[PBEsol] hexagonal WC (remark: without LO-TO splitting): highest phonon wavenumber at q = 0 (without LO–TO splitting) = 623 cm^-1
[PBE+U] NbCr2O6 (Aea2): net spin moment = 0.56 μB/atom
[PBEsol] cubic Ba₃WO₆ (Fm-3m, No. 225) (remark: doubtful): mh* (harmonic average over directions) = 1.054 m_0
[LAK] cubic Na₃SbO₃ (I-43m, No. 217), pressure: 6 GPa: calculated direct band gap = 3.506 eV
[PET-OMat-S (machine-learned potential)] VFe2Al (Fm-3m), -4.5% uniaxial strain along [001]: lowest zone-centre optic mode frequency (negative when imaginary) = 238.3 cm^-1
[r²SCAN] rhombohedral ordered NaTa₀.₅Nb₀.₅S₃ (R3, No. 146): conduction-band effective mass = 0.55 m_0
[PET-MAD-S 1.6 (machine-learned potential)] monoclinic Sn₃CGe₂ (Cm, No. 8): lowest zone-centre optic mode frequency (negative when imaginary) = 42.04 cm^-1
[AM05] cubic BaZrO3 (Pm-3m), +1% biaxial strain in the (110) plane: cell volume per atom = 15.0 A^3/atom; vs experimental value: unstrained BaZrO3 (Pm-3m): volume 14.73 Å³/atom (diffraction)
[PBEsol] rhombohedral Mn₂Fe₄CdPb (R-3m, No. 166), fixed Mn₂Fe₄CdGe cell: DOS within ~0.2 eV of EF = 1.329 states/eV per atom, spin polarisation in the vicinity of the Fermi level = -25.36 %, maximum local spin moment = 2.243 μB
[PBE+D3(BJ)] Nb2O3Se (P3m1): cell volume per atom = 14.1 A^3/atom
[vdW-DF-cx] 1T-NbTe₂ (P-3m1, No. 164): DOS within ~0.2 eV of EF = 0.659 states/eV per atom
[rev-vdW-DF2] orthorhombic ScB₃N₄ (Imm2, No. 44), pressure: 3 GPa: cell volume per atom = 8.4 A^3/atom
[PBEsol] 15R-SiC, +1% axial strain in the [0001] direction: mean transverse strain ε_trans = -0.091 %
[r²SCAN] MgZnO2 (Cm) (remark: doubtful: it includes the strain energy of another functional's geometry): formation energy per atom = -2.29 eV atom⁻¹
[PBEsol] WMoS4, sheet, +3% uniaxial strain in its plane, at right angles to a shortest lattice vector: IP = 5.84 eV
[PBEsol] orthorhombic InGa₃As₃Bi (Amm2, No. 38), pressure: 4 GPa: longest Ga–neighbour distance in the first coordination sphere = 2.642 Å, volumetric change = -5.906 %
[r²SCAN] cubic CsSnBr3 (Pm-3m), +1% biaxial strain in the (110) plane: crystallographic density Dx = 4.048 g/cm³, avg. NN distance rNN = 3.162 Å, shortest center-to-vertex distance in the Cs coordination polyhedron = 4.094 Å, longest Cs–neighbour distance in the first coordination sphere = 4.172 Å, strain along the (110) plane normal = -0.892 %
[r2SCAN+D3(BJ)] monoclinic ordered Mg₀.₇₅Hg₀.₂₅Se (Pm, No. 6), fixed Cd₃HgSe₄ cell: calculated direct band gap = 1.513 eV
[PW91] tetragonal Au₈O₃S (P-42m, No. 111), ε_biax = +1.6% in the (001) plane, all other strains zero: conduction-band effective mass = 0.59 m_0
[WC] fluorite HfO₂: calculated direct band gap = 3.719 eV; vs experimental value: HfO2 (monoclinic, P21/c): smallest direct gap 5.61 eV (powder, 300 K, diffuse reflectance)
[PBE] rhombohedral ordered Zr₀.₅Ti₀.₅N (R-3m, No. 166): DOS within ~0.2 eV of EF = 0.390 states/eV per atom, avg. Fermi velocity vF = 6.769 10⁵ m/s
[PBEsol] Y9Sc2InN12 (C2/m): calculated direct band gap = 0.988 eV
[SevenNet-l3i5 (machine-learned potential)] tetragonal K₂NiO₂ (I4/mmm, No. 139), -1.2% (001) biaxial strain: lowest zone-centre optic mode frequency (negative when imaginary) = 99.15 cm^-1
[r²SCAN] PbBi2TiO6 (Pmm2) (remark: doubtful): mh* (harmonic average over directions) = 1.141 m_0